Calculated properties

| Compound | Space group | Theory | Remark | Result | measured |
|---|---|---|---|---|---|
| MgO | - | rVV10 | - | longitudinal sound velocity 9.48 km/s; transverse sound velocity vt 5.87 km/s; Debye temperature 902 K | longitudinal speed of sound 9.661 km/s, transverse speed of sound 6.05 km/s (periclase, 298 K, isotropic aggregate (VRH)), Debye temperature 936 K (periclase, from elastic constants, from room-temperature mean sound velocity) |
| spinel LiTi2O4 | Fd-3m | r2SCAN+rVV10 | without LO-TO splitting | highest-frequency Γ mode without LO–TO splitting 641 1/cm | LiTi2O4 (Fd-3m): highest zone-centre phonon 625 cm⁻¹ (at 294 K, by Raman scattering, on a single-crystalline film) |